potassium ytterbium tungstate (KYbW2O8) [C2/c] | r2SCANh | energy of formation -2.69 eV per atom
Sn3MgCs2Se8 [P212121] | BEEF-vdW | energy of formation -0.79 eV per atom
aluminum nitride (AlN) [F-43m] | PBE+D3 | computed band gap 3.32 eV [experiment: band gap = 5.4 eV (zincblende, indirect)]
CsScSe2O6 [Pnma] | optB88-vdW | energy of formation -1.92 eV per atom
C15 Ru2La | HSE06 | volume 18.9 Å³ per atom [experiment: volume = 19.05 Å³/atom (diffraction)]
rhombohedral Sb [R-3m] | RPBE | volume 33.4 Å³ per atom [experiment: volume = 29.96 Å³/atom (4 K, diffraction)]
CsCl-type IrSc | r²SCAN | cohesive energy 6.68 eV per atom
HgCl [I4/mmm] | HSE06+D3 | computed least direct gap 4.07 eV
rocksalt strontium telluride | HSE06+D3 | elastic constant C33 99.8 GPa | elastic constant C44 15.8 GPa | elastic constant C66 15.8 GPa
cubic Laves phase Pt2Pr | MS2 | energy of formation -1.03 eV per atom
zincblende indium antimonide [F-43m] | RPBE | isotropic shear modulus 18.8 GPa | isotropic Young's modulus 47.3 GPa | isotropic Poisson's ratio 0.257 | elastic constant C11 49.5 GPa | elastic constant C12 23.9 GPa | elastic constant C13 23.9 GPa [experiment: shear modulus = 23 GPa (isotropic average), Young's modulus = 61.9 GPa (zincblende, isotropic polycrystal average), Poisson's ratio = 0.27 (sphalerite), C11 = 66.7 GPa (300 K), C12 = 36.5 GPa (single crystal, 298 K, adiabatic)]
L12 AlZr3 | revPBE+D3 | energy of formation -0.33 eV per atom
fluorite-type LuH2 [Fm-3m] | r²SCAN | lattice constant a 5.004 Å [experiment: a = 5.033 Å (fluorite type)]
AgNbO3 [Pbcm] | HSEsol | lattice constant a 5.507 Å | lattice constant b 5.576 Å | lattice constant c 15.439 Å [experiment: a = 5.546, b = 5.603, c = 15.636 Å (292 K, diffraction, on the paper's own axes)]
CdSmCsSe3 [Cmcm] | HSEsol (remark: 4f levels left out) | computed band gap 2.96 eV [experiment: band gap = 2.45 eV (single crystal, (001) face)]
zircon-type YAsO4 [I41/amd] | r²SCAN | cohesive energy 5.68 eV per atom
orthorhombic zinc silicon nitride [Pna21] | RPBE | energy of formation -0.60 eV per atom
PbPt [P63/mmc] | optB88-vdW | volume 23.2 Å³ per atom [experiment: volume = 21.49 Å³/atom (diffraction)]
Na2Be4(B2O5)(BO3)2 [P1] | vdW-DF3-opt2 | energy of formation -2.66 eV per atom
Heusler AlHfNi2 | HSE06+D3 | volume 13.3 Å³ per atom
siderite (iron carbonate) [R-3c] | r²SCAN (remark: in its own antiferromagnetic order) | net moment 0.00 μB per atom
W5B21 [P63/m] | optB88-vdW | isotropic shear modulus 235 GPa | isotropic Young's modulus 551 GPa | isotropic Poisson's ratio 0.170
NaAsSe2 [Pbca] | AM05 | lattice constant a 5.825 Å | lattice constant b 24.872 Å | lattice constant c 12.025 Å [experiment: a = 5.83, b = 24.27, c = 11.82 Å (diffraction, on the paper's own axes)]
strontium thiogallate (SrGa2S4) [Fddd] | SCAN | lattice constant a 12.232 Å | lattice constant b 20.524 Å | lattice constant c 20.900 Å [experiment: a = 12.222, b = 20.501, c = 20.843 Å (orthorhombic layered, single crystal, 293 K, Fddd setting, single-crystal XRD, on the paper's own axes)]